{"compound": "Ga10Pt2ScY", "space_group": "Pmmm", "method": "optB88-vdW", "average volume per atom [Å3/atom]": 18.7}
{"compound": "hexagonal Ge2Sb2Te5", "space_group": "P-3m1", "system": "-2.4% biaxial strain in the (0001) plane", "experimental value": "unstrained Ge2Sb2Te5 (trigonal, P-3m1): a = 4.225 Å, density 6.441 g/cm³ (X-ray density)", "method": "rVV10", "a-axis lattice constant [Å]": 4.244, "c lattice constant [Å]": 17.80, "D_calc [g/cm^3]": 6.142, "mean NN distance [Å]": 3.013, "minimum first-shell coordination distance d_min of Te [Å]": 3.002, "distance from tellurium to the furthest atom in its first coordination sphere [Å]": 3.233}
{"compound": "CuAl", "space_group": "P3m1", "method": "DFT (PBE)", "ρλ product along [001] [10⁻¹⁶ Ω m²]": 15.03}
{"compound": "PdFeZn2", "space_group": "P4/mmm", "method": "SevenNet-0 (machine-learned potential)", "remark": "doubtful: it relaxed to a cell whose proportions differ from the given one's by over 8%; without LO-TO splitting", "ω_max(Γ) [cm-1]": 227}
{"compound": "D019 SnV3", "experimental value": "volume 15.99 Å³/atom (diffraction)", "method": "SevenNet-0 (machine-learned potential)", "average volume per atom [Å3/atom]": 15.6}
{"compound": "Zn5STe4", "space_group": "R3m", "method": "DFT (PBEsol)", "calculated bandgap energy [eV]": 0.49}
{"compound": "Sc2O3", "space_group": "R-3c", "system": "-3% uniaxial strain along [1-100], other dimensions held", "experimental value": "unstrained Sc2O3 (Ia-3): band gap 6.0 eV (approximate)", "method": "HSE03", "calculated smallest direct gap [eV]": 6.006}
{"compound": "Al2CoLa3O9", "space_group": "P4/mmm", "method": "DFT (PBEsol)", "D_calc [g/cm^3]": 6.949, "mean NN distance [Å]": 2.037, "a-axis lattice constant [Å]": 3.772, "c lattice constant [Å]": 11.31, "⟨d_NN⟩ (Co site, 6-fold coordination) [Å]": 1.886}
{"compound": "Nb4VCr2N7", "space_group": "C2/m", "method": "MACE-MPA-0 (machine-learned potential)", "average volume per atom [Å3/atom]": 10.2}
{"compound": "ZnCd3Cl8", "system": "atomically thin sheet", "method": "RPBE", "directionally averaged hole effective mass (harmonic mean) [m0]": 1.076}
{"compound": "Ba2TiZrO6", "space_group": "P4/mmm", "system": "+2% uniaxial strain along [100]", "method": "LAK", "directionally averaged hole effective mass (harmonic mean) [m0]": 1.396}
{"compound": "GaIn6As7", "space_group": "R3m", "method": "PET-MAD-S 1.6 (machine-learned potential)", "formation energy [eV atom⁻¹]": -0.38}